Simulation summary

| Compound | Symmetry | System | Functional | Remark | Result | experiment |
|---|---|---|---|---|---|---|
| MoReSe4 | P-6m2 | - | vdW-DF-cx | - | electronic density of states near the Fermi level (within about 0.2 eV) 0.546 states/eV per atom | - |
| HfVO4 | R-3m | - | GGA-PBEsol | - | volume per atom 10 A^3/atom | - |
| La3YO6 | P3m1 | +0.5% biaxial strain parallel to (0001) | HSEsol | - | calculated minimum vertical band gap 5.435 eV | - |
| GeSi5N8 | I-4 | - | HSE06@PBE | - | calculated minimum vertical band gap 5.215 eV | - |
| HfSnS2Se2 | Pm | under uniaxial strain of +2% in the [001] direction | PET-OMAD-S+D3(BJ) (machine-learned potential) | - | volume per atom 22 A^3/atom | - |
| cubic double perovskite Sr2MnMoO6 | - | - | r²SCAN | doubtful: differences from other cells or methods may come from unequal k-meshes, smearings or other settings | maximum local spin moment 3.647 μ_B | Sr2MnMoO6 (P21/c): ordered moment 4.17 μB (for Mn, 1.8 K, neutron powder diffraction) |
| CeNi4Si | Cmmm | -0.75% biaxial strain parallel to (001) | GGA-PBE | - | lattice parameter a 5.042 Å; lattice constant b 8.095 Å; unit-cell parameter c 4.051 Å; ρ_calc 8.094 g/cm^3; ⟨d_NN⟩ 2.452 Å; minimum distance from Ce to its nearest neighbors 2.739 Å | - |
| W2Se3Te | P-3m1 | +5.4% shear strain between [1-100] and [11-20] | HSE06@PBE | - | calculated minimum vertical band gap 1.808 eV | - |